First-principles data

Q: What does r²SCAN give for Hf₄AuHgC₂ [P-6m2, #187]?
A: The calculated Eg is 0.0 eV.

Q: What does M11 give for arsenic monoselenide [C2/c, #15] (under an applied pressure of 3 GPa) (remark: doubtful: differences from other cells or methods may come from unequal k-meshes, smearings or other settings)?
A: The calculated Eg is 5.4 eV.
When AsSe (amorphous) at ambient pressure is measured, the optical gap is 1.55 eV (298 K, glass; edge at 15% transmission, 0.178 cm thick (absorption about 8 cm-1), optical transmission).

Task: estimate the r²SCAN result for ordered In₀.₅Al₀.₅P₀.₂₅Sb₀.₇₅ [P4mm, #99] (same cell size and shape as In₂Ga₂PSb₃).
Answer: calculated Eg 0.0 eV

Q: What does HSE06+D3 give for C₆F₄I₂ [P2₁/c, #14] (under an applied pressure of 0.5 GPa)?
A: The calculated Eg is 4.0 eV.

Task: estimate the r²SCAN result for SrCuSF [P4/nmm].
Answer: calculated Eg 2.1 eV
When SrCuSF (P4/nmm) is measured, the band gap is 3.1 eV.

Task: estimate the r2SCAN0 result for K2CdSn [Cmcm].
Answer: calculated Eg 1.0 eV

Task: estimate the HSE result for ordered Ga₂.₅Al₀.₅BN₄ [P3m1, #156] (under an applied pressure of 12 GPa).
Answer: calculated Eg 4.3 eV

Task: estimate the HSE result for scheelite-type hafnium germanate (-1.2% biaxial strain parallel to (110)).
Answer: calculated Eg 6.2 eV

Q: What does PBEsol+DMFT give for NbFeBC [P4/nmm] (on the lattice of HfFeBC)?
A: The calculated Eg is 0.0 eV.

Task: estimate the HSE result for WMo₅N₃ [P3m1, #156] (+1% biaxial strain parallel to (0001)).
Answer: calculated Eg 0.0 eV

Q: What does TPSSh give for TeO3 [R-3c] (+6.75% shear strain between [1-100] and [11-20])?
A: The calculated Eg is 2.4 eV.
Measurements on unstrained TeO3 (VF3-type rhombohedral (phase I, beta-TeO3), R-3c) find a band gap of 3.25 eV (powder).

Q: What does GGA-PBEsol give for MgTi2N [C2/m] (on the lattice of MgZr2N)?
A: The calculated Eg is 0.0 eV.

Q: What does GGA-PBEsol give for Cd₂Gd [Fd-3m, #227] (same cell size and shape as Mg₂Gd)?
A: The calculated Eg is 0.0 eV.

Q: What does HSE12s give for MoAg [R-3m, #166]?
A: The calculated Eg is 0.0 eV.

Task: estimate the DD-r2SCANH result for Ag₃CuS₂ [I4₁/a, #88].
Answer: calculated Eg 1.9 eV
When Ag3CuS2 (room-temperature tetragonal, I41/amd) is measured, the band gap is 1.05 eV (powder, 300 K, diffuse reflectance).

Q: What does LAK give for Lu₂AlNbO₇ [Cm, #8] (+0.8% biaxial strain parallel to (001))?
A: The calculated Eg is 4.2 eV.

Q: What does r2SCAN+rVV10 give for ordered Pb₂Bi₂Se₂.₅Te₂.₅ [Pm, #6]?
A: The calculated Eg is 0.9 eV.

Task: estimate the M05 result for Cd₂TaN₃ [C2/m, #12] (+2.4% uniaxial deformation along [100], cell otherwise fixed).
Answer: calculated Eg 2.7 eV

Q: What does HSE give for Sr₈RuIrO₁₂ [R-3, #148]?
A: The calculated Eg is 0.9 eV.

Task: estimate the GW (G0W0@HSE06) result for SrInAgSSe₂ [Cmcm, #63].
Answer: calculated Eg 1.1 eV

Task: estimate the DD-RSH-CAM result for Hf2GeSiO8 [P2/m].
Answer: calculated Eg 4.8 eV

Q: What does HSE give for Sc₂Mg₃Ge [Pm, #6] (same cell size and shape as Sc₂Pb₃Ge)?
A: The calculated Eg is 0.0 eV.

Q: What does r²SCAN give for AuGaO₂ [P6₃/mmc, #194]?
A: The calculated Eg is 0.2 eV.

Task: estimate the HSE06+D3(BJ) result for platinum ditelluride [Pa-3, #205].
Answer: calculated Eg 0.0 eV
Experimentally, PtTe2 (1T monolayer, P-3m1) has a band gap of 0.51 eV (monolayer, film, scanning tunneling spectroscopy).

Q: What does WC give for CaNaAuGeS₄ [C2, #5] (-4.5% biaxial strain parallel to (010))?
A: The calculated Eg is 1.4 eV.

Q: What does GGA-PBEsol give for Tl₃SeO₄F [I4/mcm, #140]?
A: The calculated Eg is 2.8 eV.

Task: estimate the PBEsol+SOC result for Fe6Si [R-3m] (spins ferromagnetic).
Answer: calculated Eg 0.0 eV

Q: What does GGA-PBEsol give for TaWCu2Rh2 [Imm2]?
A: The calculated Eg is 0.0 eV.

Task: estimate the HSE result for Ag₂CuPO₄ [P1, #1] (-0.8% uniaxial deformation along [001]).
Answer: calculated Eg 1.6 eV

Q: What does HSE give for Hg₃Zn₃SSe₅ [P3m1, #156] (+3.6% biaxial strain parallel to (0001))?
A: The calculated Eg is 0.6 eV.

Q: What does HSE give for Sc₅AsTe₄ [Immm, #71]?
A: The calculated Eg is 0.0 eV.

Q: What does r2SCAN+D3(BJ)-ATM give for Pd₅Cu₃ [P4/mmm, #123]?
A: The calculated Eg is 0.0 eV.